Calculated properties

| crystal | space group | system | functional | remark | result | measured |
|---|---|---|---|---|---|---|
| rock-salt InAs | Fm-3m | - | DFT-LDA | - | density of states within about 0.2 eV of the Fermi energy 0.613 states/eV per atom; average electron speed at the Fermi level 8.284 10⁵ m/s | - |
| beta-indium(II) selenide | - | -3% isotropic strain within the (0001) plane | DFT-LDA | - | average volume per atom 26.9 Å^3/atom | - |
| A15 Mo₃Al | No. 223 | - | DFT (PBEsol) | - | calculated VBM–CBM gap 0.00 eV | band gap = 0 eV (a metal, no gap) |
| β-plumbous fluoride | - | - | DFT (PBE) | - | lowest zone-center optical phonon frequency (negative if imaginary) 99.11 cm-1 | - |
| Tl2Y2S3O | Pm | -2% biaxial strain in the (001) plane | DFT (PBE) | - | effective mass of electrons 0.66 m_0 | - |
| Mg₂SnGeO₆ | No. 146 | -1% isotropic strain within the (11-20) plane | MACE-MPA-0 (machine-learned potential) | - | average volume per atom 10.5 Å^3/atom | - |
| Cs₂Rb₂NCl | No. 6 | - | r²SCAN+rVV10 | doubtful | density of states within about 0.4 eV of the Fermi energy 0.226 states/eV per atom | - |
| cubic aluminium arsenide | - | - | RPBE | - | effective mass of electrons 0.33 m_0 | electron mass = 0.71 m_e (density-of-states, X minimum) |
| MgScS₂I | No. 119 | fixed MgScSe₂I cell | r²SCANh | - | calculated smallest valence-to-conduction band gap at the same k-point 3.108 eV | - |
| GeSi₅N₈ | No. 6 | +3% biaxial strain parallel to (001), zero out-of-plane strain | revPBE | - | effective mass of electrons 0.50 m_0 | - |
| SnGe₂S₃ | No. 156 | - | r2SCAN meta-GGA | doubtful: it relaxed to a cell whose proportions differ from the given one's by over 8% | formation energy -0.26 eV/atom | - |
| Au3La | Fm-3m | - | DFT (PBE) | without LO-TO splitting | highest phonon wavenumber at q = 0 (without LO–TO splitting) 118 cm-1 | - |
| MnFePd6 | P4/mmm | - | DFT (PBE) | - | net magnetization 1.11 μB per atom | - |
| CaLaScO₄ | No. 107 | fixed CaLaInO₄ cell | DFT-LDA | - | calculated VBM–CBM gap 3.33 eV | - |
| MgIn₃ | No. 221 | - | DFT (PBEsol) | - | average volume per atom 23.9 Å^3/atom | - |
| SrSc₂ZrO₆ | No. 123 | - | DFT (PBEsol) | without LO-TO splitting | highest phonon wavenumber at q = 0 (without LO–TO splitting) 814 cm-1 | - |